| crystal | symmetry | case | observed | method | result |
|---|---|---|---|---|---|
| MgIr₆Ga₆ | P6/mmm | - | - | MACE-MPA-0 (machine-learned potential) | lowest optical phonon frequency at Γ (imaginary shown as negative) -79.18 1/cm |
| Pb₅C₄Ge | R3m | - | - | DFT (LDA) | density of states within about 0.2 eV of the Fermi energy 0.201 states/eV per atom |
| Ge₃C | P3m1 | - | - | DFT (PBE) | elastic stiffness constant C33 213.6 GPa; elastic stiffness constant C44 51.21 GPa |
| ordered Sn₀.₅Ge₀.₂₅Si₀.₂₅ | C2/m | - | - | PW91 | calculated energy gap 0.00 eV |
| VMn2 | P63/mmc | - | - | SevenNet-l3i5 (machine-learned potential) | isotropic shear modulus μ (Hill approximation) 80.76 GPa; Young's modulus E in the Hill approximation 218.1 GPa; elastic stiffness constant C11 379.4 GPa; elastic stiffness constant C12 210.8 GPa; elastic stiffness constant C13 170.3 GPa; elastic stiffness constant C33 337.4 GPa |
| ordered GaP₀.₂₅As₀.₅Sb₀.₂₅ | P3m1 | - | - | DFT (PBEsol) | lowest optical phonon frequency at Γ (imaginary shown as negative) 39.29 1/cm |
| SiO2 | P6222 | +1.5% uniaxial strain along [1-100], other dimensions held | unstrained SiO2 (P42/mnm): optical gap 8.75 eV (single crystal, 290 K, optical absorption threshold) | HSE06@PBE | calculated lowest direct bandgap 7.686 eV |
| ordered Sn₀.₇₅Si₀.₇₅Ge₀.₅C | P3m1 | - | - | DFT (PBE) | calculated energy gap 0.00 eV |
| ZnSnO₂ | Pm | -0.75% biaxial strain in the (001) plane | - | SevenNet-0 (machine-learned potential) | volume 15.6 Å3/atom |
| CuZn₅O₆ | Cm | - | - | BLYP | magnetic moment per atom 0.00 Bohr magnetons per atom |
| PdAu | R3̄m | - | - | DFT (r2SCAN) | average Fermi velocity 5.403 10⁵ m/s |
| WCoPtNi | Pmmm | +0.8% biaxial strain in the (001) plane | - | MACE-MPA-0 (machine-learned potential) | volume 13.3 Å3/atom |
| GaAlNAs | Pmm2 | - | - | DFT (r2SCAN) | volume 16.0 Å3/atom |
| HfSnS₂Se₂ | - | atomically thin sheet, +3% uniaxial strain in its plane, at right angles to a shortest lattice vector | - | MACE-MPA-0 (machine-learned potential) | strain energy 5.559 meV/atom; in-plane uniaxial stress (+ tensile, − compressive) 1.383 N/m |
| InB₃N₂As₂ | R3m | at 4 GPa | - | DFT (PBEsol) | (V − V0)/V0 -2.602 % |
| SnSc₂Te₄ | R3̄m | - | - | DFT (LDA) | compression modulus 36 GPa |